{"compound": "Cd4P2I3", "space_group": "Pbca", "method": "r2SCAN0", "calculated band gap [eV]": 3.3}
{"compound": "γ-copper monoiodide", "system": "r2SCAN+rVV10 optimized structure", "experiment": "formation enthalpy = -67.8 kJ/mol (298.15 K)", "method": "RPA", "formation energy [eV per atom]": -0.3}
{"compound": "gamma-dinickel orthosilicate", "method": "r2SCAN0", "calculated least direct gap [eV]": 6.84}
{"compound": "chromic sulphate", "space_group": "R-3", "method": "RPBE", "remark": "in its own antiferromagnetic order", "net magnetic moment [μB per atom]": 0.0}
{"compound": "NbPt3", "space_group": "P21/m", "experiment": "volume = 15.35 Å³/atom (diffraction)", "method": "r2SCAN+D3", "volume [Å³ per atom]": 15}
{"compound": "SnIrZr", "space_group": "P-62c", "experiment": "SnIrZr (P-62m): volume = 18.88 Å³/atom (diffraction)", "method": "vdW-DF2", "volume [Å³ per atom]": 21}
{"compound": "chalcopyrite zinc tin diarsenide", "space_group": "I-42d", "experiment": "a = 5.851, c = 11.704 Å (chalcopyrite, 298 K)", "method": "RPBE", "lattice constant a [Å]": 6.006, "lattice constant c [Å]": 12.044}
{"compound": "manganese selenophosphate", "space_group": "R-3", "method": "BEEF-vdW", "formation energy [eV per atom]": -0.3}
{"compound": "Li2SO4·H2O", "space_group": "P2_1", "system": "r2SCAN-optimized structure", "method": "G0W0 from r2SCAN", "calculated band gap [eV]": 9.8}
{"compound": "Cu2ZnSiS4", "space_group": "Pmn21", "method": "rev-vdW-DF2", "formation energy [eV per atom]": -0.6}
{"compound": "beryllonite (NaBePO4)", "space_group": "P21/c", "method": "DFT (LDA)", "electronic permittivity": 2.59}
{"compound": "C15 LaRh2", "space_group": "Fd-3m", "experiment": "a = 7.628 Å (diffraction)", "method": "HSE06+D3", "lattice constant a [Å]": 7.490}
{"compound": "Fe2BaSe3", "space_group": "Pnma", "experiment": "ordered moment = 2.8 μB (orthorhombic Pnma, powder, for Fe, neutron scattering)", "method": "RPBE", "spin moment of Fe [μB]": 2.99}
{"compound": "CdLi2GeS4", "space_group": "Pmn2_1", "experiment": "volume = 21.10 Å³/atom (296 K, diffraction)", "method": "r2SCAN+D3", "volume [Å³ per atom]": 21}
{"compound": "K2AgVS4", "space_group": "Fddd", "system": "on the r2SCAN+rVV10 structure", "method": "LAK", "calculated band gap [eV]": 1.7}
{"compound": "PdK2Se10", "space_group": "Pbam", "method": "B3LYP", "remark": "it relaxed far from the starting structure", "calculated least direct gap [eV]": 2.41}